With PBE0, we obtain for zinc blende BP (space group F$\bar{4}$3m, no. 216) a theoretical direct gap E$_g$,dir of 5.050 eV. In the lab, BP (F-43m) shows a smallest direct gap of 4.25 eV (film, photo- and electroreflectance).
Calculations on RuRhTi$_2$ (space group P4/mmm, no. 123) with PET-OMat-S (machine-learned potential) yield a modulus of rigidity (Hill average) of 62.26 GPa, a Hill-averaged Young's modulus of 168.4 GPa, a c$_{11}$ of 277.5 GPa, a c$_{12}$ of 142.9 GPa, a c$_{13}$ of 158.3 GPa and a c$_{33}$ of 241.4 GPa.
With MACE-MPA-0 (machine-learned potential), we obtain for Sr$_2$ZrSnO$_6$ (space group Amm2, no. 38) (remark: without LO-TO splitting) a top zone-centre optical mode of 735 1/cm.
With PBE, we obtain for Li$_2$TaNbO$_6$ (space group R$\bar{3}$, no. 148) a theoretical electronic band gap of 2.82 eV.
Calculations on Sr$_2$HgCrS$_4$ (space group P4/mmm, no. 123) (applied [001]–[100] shear of +1.5%) with PBEsol yield a magnetic moment per atom of 0.00 μ_B/atom.
Calculations on MoCoSi (space group P$\bar{6}$2m, no. 189) (uniaxial [11$\bar{2}$0] strain of +1.5%) with r2SCAN yield an electronic density of states near the Fermi level (within about 0.2 eV) of 0.934 states/eV per atom.
With PBE, we obtain for LuPdZnAl (space group F$\bar{4}$3m, no. 216) an electronic density of states near the Fermi level (within about 0.2 eV) of 0.411 states/eV per atom, an average v$_F$ of 6.365 10⁵ m/s, a modulus of rigidity (Hill average) of 22.99 GPa, a Hill-averaged Young's modulus of 64.04 GPa, a c$_{11}$ of 120.9 GPa and a c$_{12}$ of 89.14 GPa.
Calculations on YInAlN3 (space group I4mm) (at 10 GPa) with PET-OMAD-S (machine-learned potential) yield an atomic volume of 11.4 Å3/atom.